When v_Se^× (site 1 of 4) in trigonal Bi3Sb3Se4S2 (space group P3m1) (relative to the pure elements, supercell of 36 atoms) is calculated with PET-OMat-S (machine-learned potential) (remark: doubtful: it includes the strain energy of another functional's geometry), the ΔE_f is 1.5 eV.

We ran DFT (PBEsol) on N substituting for O (site 1 of 2) in BaSrZr2O6 (space group I-42m) (16.7% N) and found that its total magnetization of the cell is 1 μ_B and its maximum atom-resolved spin moment is 0.624 μ_B.

We ran PET-OMAD-S (machine-learned potential) on monoclinic Cd8ZnMgSe10 (space group Pm) and found that its compression modulus is 51 GPa.

When Zn substituting for Li (site 1 of 2) in Li2TaNbO6 (space group R3) (1 in 8) is calculated with PET-OMat-S (machine-learned potential), the substitution energy E_sub is 2.0 eV.

When cubic Ca4ClF7 (space group P-43m) is calculated with DFT (PBEsol), the V/N is 15 Å3/atom.

When Zn_Mg^× in trigonal ZnMgO2 (space group P3m1) (relative to the pure elements, supercell of 36 atoms) is calculated with PET-OMat-S+D3(BJ) (machine-learned potential), the ΔE_f is 2.5 eV.

When v_Sn^× in rhombohedral SnAl2PbO6 (space group R3) (relative to the pure elements, supercell of 40 atoms) is calculated with SevenNet-0 (machine-learned potential) (remark: doubtful), the ΔE_f is 4.4 eV.

We ran DFT (PBEsol) on cubic Al4Sb3P (space group P-43m) and found that its n_e − n_o is 0.000.

We ran DFT (PBEsol) on rhombohedral GaInAl2O6 (space group R3) and found that its highest Γ-point phonon frequency of the simulation cell is 689.7 cm-1 and its mixing energy relative to In3GaO6 and Al3GaO6 in the R3 structure is 29.92 meV atom⁻¹.

When a 2D sheet of zirconium nitride chloride is calculated with DFT (PBEsol), the E_vac − E_VBM is 6.5 eV.

When the (010) surface of MnCoP (space group Pnma) (6.9 Å film) is calculated with DFT (PBE), the density of states N(E) averaged over approximately E_F ± 0.2 eV is 0.674 states/eV per atom, the spin polarization P close to the Fermi level is -9.49 % and the maximum atom-resolved spin moment is 3.221 μ_B.

When tetragonal HZO(110) surface (space group I4_1/a) (film thickness 7.2 Å) is calculated with DFT (PBE), the E_vac − E_VBM is 5.9 eV.

When a neutral N interstitial in Ga2NAs (space group P-4m2) (32-atom cell) is calculated with DFT (PBEsol) (remark: doubtful: the moment doesn't fit the electron count, so bands are partly filled on this k-mesh), the theoretical energy separation between the highest filled and lowest empty states is 0.000 eV.

In the lab, TiC (Fm-3m) shows a mean surface energy of 1.19 J/m² (polycrystal). When rocksalt titanium carbide(001) surface (film thickness 13.0 Å) is calculated with DFT (PBE), the surface formation energy is 1.6 J m-2.

As measured, ZnS (P63mc) has a volume of 19.81 Å³/atom (4-layer polytype, diffraction). We ran SevenNet-l3i5 (machine-learned potential) on 4H-zinc sulfide (space group P6_3mc) and found that its V/N is 20 Å3/atom.

In experiments on undoped ZrO2 (phase not stated), the band gap is 5.8 eV (indirect). When v_O^× in anatase-type zirconia (supercell of 30 atoms) is calculated with r2SCAN meta-GGA, the theoretical widest gap in the density of states around E_F is 3.315 eV and the theoretical energy separation between the highest filled and lowest empty states is 1.142 eV.